compound  space group  case  functional  remark  result  experiment
Eu3GaSn2Sb  Cmce  -  PBE+U  -  formation energy -0.54 eV per atom  -
UCoP2  P4/nmm  -  PBEsol  -  lattice constant a 3.647 Å; density 9.871 g/cm³; mean distance to the nearest neighbour 2.467 Å; shortest distance from U to its first shell of neighbours 2.796 Å; longest distance from U to its first shell of neighbours 3.008 Å  -
C4H9NO4Se  Pc  +1.6% isotropic strain within the (001) plane  rVV10  -  theoretical smallest direct gap 3.646 eV  -
CrMn3Te8  R-3m  -  HSE06  -  theoretical band gap 0.00 eV  -
Li2SiTeO6  R3  -  PET-OMat-S (machine-learned potential)  -  bulk modulus 86 GPa  -
Hf3ZrS5Te3  P3m1  under biaxial strain of +2.4% in the (0001) plane, other dimensions fixed  sX-LDA  doubtful: the gap is so narrow that the bands may be crossed or inverted  theoretical smallest direct gap 0.470 eV  -
C18H8N4O2  C2/m  -  r²SCAN  doubtful  electron effective mass 1.45 electron masses  -
C11H12FIN4O3  P1  -  rVV10  doubtful: the cell isn't fully relaxed  lowest optical phonon at the zone centre (negative if imaginary) 45.54 cm⁻¹  -
SnY4S7  P-3m1  at 0.5 GPa  LDA  -  volume 23.5 Å³ per atom  -
HfTiTa2Si8  P2  -  PET-OMat-S (machine-learned potential)  -  shear modulus (Hill average) 109.4 GPa; Young's modulus (Hill average) 266.8 GPa; Poisson's ratio (Hill average) 0.220; longitudinal speed of sound in a polycrystal 6.358 km/s; transverse speed of sound in a polycrystal 3.812 km/s; elastic Debye temperature 509.7 K  -
La3NbO7  Pnma  -  MACE-MPA-0+D3(BJ) (machine-learned potential)  -  volume 15.1 Å³ per atom  volume 14.94 Å³/atom (diffraction)
orthorhombic BeSiN2  Pna21  -1.5% biaxial strain in the (001) plane  HSE06  -  volume 8.1 Å³ per atom  unstrained BeSiN2 (Pna21): volume 8.36 Å³/atom (diffraction)
PbB2ZrO6  R-3  -  r²SCAN  -  volume 12.4 Å³ per atom  -
Ca2CdO2I2  C2/m  -  PBEsol  -  lowest optical phonon at the zone centre (negative if imaginary) 53.64 cm⁻¹; onset of strong absorption (10 per μm) 3.726 eV; reflectance at 589 nm 17.28 %; refractive index at 589 nm 2.423; extinction coefficient at 589 nm 0.000; refractive index at 193 nm 2.052  -
Cs2LiScCl6  Fm-3m  -  r²SCAN  -  volume 27.1 Å³ per atom  Cs2LiScCl6 (R-3m): volume 27.66 Å³/atom (diffraction)
RuSi2  P4/mmm  -  LDA  -  bulk modulus 197 GPa  -
CsLiZrF6  P312  -  PET-MAD-S 1.6 (machine-learned potential)  -  volume 18.5 Å³ per atom  -
CsRbPtC2  P3m1  -  HSE06  -  lattice constant a 5.585 Å; lattice constant c 5.221 Å; density 5.150 g/cm³; mean distance to the nearest neighbour 2.208 Å  -
Hg4Ag  I4/m  -  SOGGA  -  volume 20.6 Å³ per atom  -
Nb3W5  Im-3m  -1.2% isotropic strain within the (001) plane  PET-OMat-S (machine-learned potential)  -  energy relative to the unstrained cell 6.243 meV/atom; mean in-plane stress, positive in tension -5.009 GPa  -
Sr2OPo  P4/nmm  -  PET-MAD-S 1.6 (machine-learned potential)  -  lowest optical phonon at the zone centre (negative if imaginary) 38.36 cm⁻¹  -
RbKMgSnTe4  P422  -  r²SCAN  -  volume 36.0 Å³ per atom  -
Mo2SSe3  P3m1  -  HSE06@PBE  -  theoretical band gap 1.24 eV  -
ZrSn3Se8  P-3m1  strained +3.38% in shear between [11-20] and [0001]  HSE06+D3  -  theoretical smallest direct gap 0.991 eV; energy relative to the unstrained cell 0.596 meV/atom; shear stress 0.210 GPa  -